Calculated properties

compound & symmetry & method & remark & result & experimental value \\
\hline
Fe5GaAl4 & Pmmm & r2SCAN & - & maximum on-site magnetic moment 2.29 μ_B; μ_0M_s 0.00 T; abs((N_↑ − N_↓)/(N_↑ + N_↓)) at E_F 0.00 %; energy of the lowest non-ferromagnetic order relative to the ferromagnetic state -53 meV per magnetic atom & - \\
MnCr2O8 & P-3 & r²SCAN+rVV10 & the magnetic order is undecided & maximum on-site magnetic moment 2.39 μ_B; μ_0M_s 0.25 T; energy of the lowest non-ferromagnetic order relative to the ferromagnetic state 0.0 meV per magnetic atom & - \\
A15 Ti3Pd & - & r2SCAN & the magnetic order is undecided & maximum on-site magnetic moment 0.44 μ_B; μ_0M_s 0.09 T; abs((N_↑ − N_↓)/(N_↑ + N_↓)) at E_F 0.00 %; energy of the lowest non-ferromagnetic order relative to the ferromagnetic state -6 meV per magnetic atom & - \\
Mg4Hg11CrS16 & I-42m & r²SCAN+rVV10 & the magnetic order is undecided & maximum on-site magnetic moment 3.29 μ_B; μ_0M_s 0.06 T; energy of the lowest non-ferromagnetic order relative to the ferromagnetic state 0.0 meV per magnetic atom & - \\
Fe8Al & R-3 & r2SCAN & - & maximum on-site magnetic moment 2.76 μ_B; μ_0M_s 2.20 T; abs((N_↑ − N_↓)/(N_↑ + N_↓)) at E_F 34 %; energy of the lowest non-ferromagnetic order relative to the ferromagnetic state 253 meV per magnetic atom & - \\
Co3PdN & Pm-3m & r2SCAN & - & maximum on-site magnetic moment 1.74 μ_B; μ_0M_s 1.21 T; abs((N_↑ − N_↓)/(N_↑ + N_↓)) at E_F 82 %; energy of the lowest non-ferromagnetic order relative to the ferromagnetic state 91 meV per magnetic atom & Co3PdN (Pm-3m): ordered moment 1.2 μB (film, for Co, magnetometry) \\
Sc6Rh2In & Immm & r2SCAN & - & maximum on-site magnetic moment 0.03 μ_B; μ_0M_s 0.02 T; abs((N_↑ − N_↓)/(N_↑ + N_↓)) at E_F 9 % & - \\
Zn7Be8NiS16 & P1 & r2SCAN & the magnetic order is undecided & maximum on-site magnetic moment 1.39 μ_B; μ_0M_s 0.04 T; energy of the lowest non-ferromagnetic order relative to the ferromagnetic state -2 meV per magnetic atom & - \\
CeTiGe & I4/mmm & r2SCAN & - & maximum on-site magnetic moment 1.16 μ_B; μ_0M_s 0.51 T; abs((N_↑ − N_↓)/(N_↑ + N_↓)) at E_F 66 %; energy of the lowest non-ferromagnetic order relative to the ferromagnetic state 44 meV per magnetic atom & - \\
Eu2RuH6 & Fm-3m & r2SCAN & - & maximum on-site magnetic moment 6.74 μ_B; μ_0M_s 1.57 T; energy of the lowest non-ferromagnetic order relative to the ferromagnetic state 16 meV per magnetic atom & - \\
CuZn4Sn3P16O48 & P1 & r2SCAN & the magnetic order is undecided & maximum on-site magnetic moment 0.74 μ_B; μ_0M_s 0.01 T; energy of the lowest non-ferromagnetic order relative to the ferromagnetic state 0.0 meV per magnetic atom & - \\
Zr6Co23 & Fm-3m & r²SCAN+rVV10 & - & maximum on-site magnetic moment 2.14 μ_B; μ_0M_s 1.03 T; abs((N_↑ − N_↓)/(N_↑ + N_↓)) at E_F 23 %; energy of the lowest non-ferromagnetic order relative to the ferromagnetic state 54 meV per magnetic atom & - \\